Simulation summary

| compound | space group | theory | result | experimental value |
|---|---|---|---|---|
| CuGd3O6 | Ia-3 | HSE06 | theoretical least direct gap 1.46 eV | - |
| Cd2GeSiN4 | I-4 | HSE06 | theoretical least direct gap 2.88 eV; theoretical band gap with spin-orbit coupling 2.52 eV | - |
| LaB3O6 (lanthanum metaborate) | C2/c | HSE06 | theoretical least direct gap 7.34 eV; theoretical band gap with spin-orbit coupling 7.34 eV; density 4.20 g/cm³; energy above competing phases 8 meV/atom | density 4.18 g/cm³ (monoclinic, single crystal) |
| double perovskite Sr2AlTaO6 | Fm-3m | HSE06 | theoretical least direct gap 5.23 eV; theoretical band gap with spin-orbit coupling 5.13 eV | - |
| MgS | F-43m | r2SCANh | theoretical least direct gap 4.73 eV; density 2.07 g/cm³; energy above competing phases 32 meV/atom | MgS (cubic, Fm-3m): density 2.68 g/cm³ (298 K) |
| BiLiGe3Te5 | R3m | HSE06 | theoretical least direct gap 1.22 eV; theoretical band gap with spin-orbit coupling 0.27 eV | - |
| CuCsO | Cmcm | HSE06 | theoretical least direct gap 2.26 eV; theoretical band gap with spin-orbit coupling 2.25 eV | - |
| Sr2OCl2 | Ibam | HSE06 | theoretical least direct gap 5.00 eV | - |
| NbGaSr2O6 | I4/m | r2SCAN+rVV10 | theoretical least direct gap 3.92 eV | band gap 3.8 eV (powder, diffuse reflectance) |
| Ge5SeS4 | C2/m | HSE06 | theoretical least direct gap 0.07 eV; theoretical band gap with spin-orbit coupling 0.00 eV | - |
| Bi4CaO9 | Cmc2_1 | HSE06 | theoretical least direct gap 1.17 eV; theoretical band gap with spin-orbit coupling 1.11 eV | - |
| wurtzite ZnTe | P63mc | HSE06 | theoretical least direct gap 2.33 eV; theoretical band gap with spin-orbit coupling 2.02 eV | ZnTe (P63mc): band gap 2.3 eV (nanostructure, micro-photoluminescence of single nanowires at room temperature) |
| Te4O9 | R-3 | HSE06+D3 | theoretical least direct gap 3.89 eV; theoretical band gap with spin-orbit coupling 3.71 eV; density 6.08 g/cm³; energy above competing phases -7 meV/atom | density 5.9 g/cm³ (single crystal) |
| YF3 | P-3c1 | HSE06 | theoretical least direct gap 10.02 eV | - |
| Nb4Ra3O13 | C2/c | HSE06 | theoretical least direct gap 5.55 eV | - |
| Ga2GeSe | P-4m2 | HSE06 | theoretical least direct gap 0.85 eV; theoretical band gap with spin-orbit coupling 0.77 eV | - |
| antiferrodistortive strontium titanate | - | HSE06 | theoretical least direct gap 3.39 eV; theoretical band gap with spin-orbit coupling 3.37 eV | band gap 3.26 eV (perovskite, single crystal, 3 K, optical absorption) |
| PtPb2O6 | Pnnm | HSE06 | theoretical least direct gap 1.17 eV | - |
| rock-salt CsF | Fm-3m | r2SCAN | theoretical least direct gap 6.22 eV | - |
| monticellite (calcium magnesium orthosilicate) | Pnma | HSE06 | theoretical least direct gap 6.58 eV | - |
| Sr2OCN2 | R-3m | HSE06 | theoretical least direct gap 5.05 eV | - |
| BeZn3S4 | I-42m | r2SCAN+rVV10 | theoretical least direct gap 3.38 eV | - |
| CdHg2Te3 | Cc | HSE06 | theoretical least direct gap 0.47 eV; theoretical band gap with spin-orbit coupling 0.17 eV | - |
| InMg2CuS4 | I-42m | HSE06 | theoretical least direct gap 2.44 eV | - |
| Au2Al2Te3Se | C2 | HSE06 | theoretical least direct gap 1.14 eV | - |
| MoAl20Y11O48 | F222 | r2SCAN0 | theoretical least direct gap 3.78 eV; density 4.68 g/cm³; energy above competing phases 17 meV/atom | - |
| SnZn12Ge5O24 | P1 | r2SCANh | theoretical least direct gap 3.48 eV; theoretical band gap with spin-orbit coupling 3.48 eV; density 4.87 g/cm³; energy above competing phases 32 meV/atom | - |
| 2H-molybdenum diselenide | P6_3/mmc | HSE06 | theoretical least direct gap 1.82 eV; theoretical band gap with spin-orbit coupling 1.37 eV | smallest direct gap 1.6 eV (2H), band gap 1.1 eV (2H, bulk, indirect) |
| defect chalcopyrite zinc aluminum telluride | - | HSE06 | theoretical least direct gap 2.55 eV | - |
| La3Ga5SiO14 (langasite) | P3 | HSE06 | theoretical least direct gap 5.54 eV | - |
| langasite-type CTGS | - | HSE06 | theoretical least direct gap 6.01 eV | - |
| Bi5Ba5O13 | C2 | HSE06 | theoretical least direct gap 0.99 eV | - |